Computed values

orthorhombic TaMoRuPt in Pmmm, No. 47; r2SCAN (remark: metallic, and in good metals electrons carry most of the heat); electronic thermal conductivity by Wiedemann Franz at 300 K: 59 W/(m K); bulk over shear modulus: 2.14; longitudinal sound speed: 5.45 km/s; transverse sound speed: 2.93 km/s; mean sound speed: 3.27 km/s; Debye temperature: 391 K; minimum lattice thermal conductivity: 1.0 W/(m K)
dhcp gold; r2SCAN (remark: metallic, and in good metals electrons carry most of the heat); electronic thermal conductivity by Wiedemann Franz at 300 K: 230 W/(m K); bulk over shear modulus: 7.45; longitudinal sound speed: 3.12 km/s; transverse sound speed: 1.05 km/s; mean sound speed: 1.20 km/s; Debye temperature: 137 K; minimum lattice thermal conductivity: 0.43 W/(m K); vs experiment: Au (Fm-3m): longitudinal speed of sound = 3240 m/s (293 K, hard drawn), transverse speed of sound = 1.2 km/s (polycrystal, 295 K), mean speed of sound = 1.362 km/s (Debye average of CRC Handbook measured speeds); Au (fcc, Fm-3m): Debye temperature = 170 K